Calculated properties

When CNNb4Si2 [P-3m1, no. 164] is calculated with DFT-PBEsol, the phonon-limited resistivity at 300 K is 26.5 μΩ cm.
We ran DFT-PBEsol on CWZr [P3m1, no. 156] (remark: doubtful) and found that its phonon-limited resistivity at 300 K is 143.7 μΩ cm.
We ran DFT-PBEsol on Mo2NbTa [Fm-3m, no. 225] and found that its phonon-limited resistivity at 300 K is 4.2 μΩ cm.
We ran DFT-r2SCAN on α-Ta2C [P-3m1] (-3.6% biaxial strain in the (0001) plane) and found that its phonon-limited resistivity at 300 K is 12.8 μΩ cm. Measurements on unstrained Ta2C (P-3m1) find a resistivity of 49 μΩ cm (293 K).
We ran DFT-PBEsol on kotulskite (palladium monotelluride) [P63/mmc, no. 194] (pressurized to 2 GPa) and found that its phonon-limited resistivity at 300 K is 20.8 μΩ cm. When PdTe (NiAs-type hexagonal, P63/mmc) at ambient pressure is measured, the resistivity is 61.7 μΩ cm (single crystal, 300 K, four-probe resistivity).
When A15 Nb3Sb (uniaxially strained by -3.6% along [001]) is calculated with DFT-PBEsol, the phonon-limited resistivity at 300 K is 59.6 μΩ cm. Measurements on unstrained Nb3Sb (Pm-3n) find a resistivity of 70 μΩ cm (single crystal, 295 K, spot-welded leads).
We ran DFT-PBEsol on HfZrN2 [P-6m2] and found that its phonon-limited resistivity at 300 K is 14.8 μΩ cm.
We ran DFT-PBEsol on ZrTi2N3 [I4/mmm] and found that its phonon-limited resistivity at 300 K is 25.7 μΩ cm.
When W [Im-3m] is calculated with DFT-r2SCAN, the phonon-limited resistivity at 300 K is 5.1 μΩ cm. Experimentally, it has a resistivity of 5.51 μΩ cm.
When hexagonal tantalum diboride (pressurized to 4 GPa) is calculated with DFT-r2SCAN, the phonon-limited resistivity at 300 K is 10.5 μΩ cm. Experimentally, TaB2 (P6/mmm) at ambient pressure has a resistivity of 14 μΩ cm.
When CInMg3 [Pm-3m, no. 221] is calculated with DFT-PBEsol, the phonon-limited resistivity at 300 K is 9.9 μΩ cm.
When γ-zirconium monohydride [P42/mmc, no. 131] is calculated with DFT-PBEsol, the phonon-limited resistivity at 300 K is 25.9 μΩ cm.
When fluorite-type AuGa2 ((001) plane strained biaxially by +3%) is calculated with DFT-r2SCAN, the phonon-limited resistivity at 300 K is 10.6 μΩ cm. In the lab, unstrained AuGa2 (Fm-3m) shows a resistivity of 12.9 μΩ cm (293 K, quoted from Jan and Pearson).
When A15 PtV3 is calculated with DFT-PBEsol (remark: doubtful), the phonon-limited resistivity at 300 K is 149.2 μΩ cm.
When TiHfC2 [P4/mmm] is calculated with DFT-PBEsol, the phonon-limited resistivity at 300 K is 17.5 μΩ cm.
We ran DFT-PBEsol on NiSi2 [Fm-3m] (-2.25% uniaxial strain along [001], other dimensions held) and found that its phonon-limited resistivity at 300 K is 11.1 μΩ cm. As measured, unstrained NiSi2 (Fm-3m) has a resistivity of 50 μΩ cm.